{"formula": "CaSnO3", "sg": "Pnma", "xc": "HSE06", "calculated band gap [eV]": 4.2, "observed": "optical gap = 4.44 eV (at an unstated temperature)"}
{"formula": "CoCuLa4O8", "sg": "C2/m", "xc": "r2SCAN+U", "calculated band gap [eV]": 1.3}
{"formula": "VLiO2F2", "sg": "I41md", "xc": "HSE06", "calculated band gap [eV]": 2.9}
{"formula": "MnCuS2", "sg": "I-42d", "xc": "PBE", "calculated band gap [eV]": 0.0}
{"formula": "TiMgSrO4", "sg": "I-4", "xc": "r2SCANh", "calculated band gap [eV]": 6.2}
{"formula": "Ni3Li5O8", "sg": "R-3m", "xc": "r2SCANh", "calculated band gap [eV]": 0.0}
{"formula": "Cs2LiAlSb2", "sg": "Ibam", "xc": "HSE06", "calculated band gap [eV]": 1.6}
{"formula": "mercurous chloride (HgCl)", "sg": "Cmcm", "xc": "HSE06", "calculated band gap [eV]": 3.4, "observed": "HgCl (I4/mmm): band gap = 3.5 eV"}
{"formula": "ordered Ba0.5Ca0.5CO3", "sg": "R3m", "xc": "HSE06", "calculated band gap [eV]": 5.9}
{"formula": "strontium hexafluorosilicate (SrSiF6)", "sg": "F-43m", "xc": "PBE0", "calculated band gap [eV]": 10.9}
{"formula": "SnBa2OS3", "sg": "P21/m", "xc": "r2SCAN+rVV10", "calculated band gap [eV]": 2.9}
{"formula": "Zr2Mg8As3Se7", "sg": "R-3m", "xc": "LDA", "calculated band gap [eV]": 0.0}
{"formula": "indium oxybromide (InOBr)", "sg": "Pmmn", "xc": "HSE06", "calculated band gap [eV]": 3.2}
{"formula": "KHP2O6", "sg": "C2", "xc": "DD-r2SCANH", "calculated band gap [eV]": 10.5}
{"formula": "Nb4O5I8", "sg": "C2", "xc": "HSE06+D3", "calculated band gap [eV]": 1.5}
{"formula": "HfZrO4", "sg": "P21", "xc": "DD-r2SCANH with spin-orbit coupling", "calculated band gap [eV]": 6.5}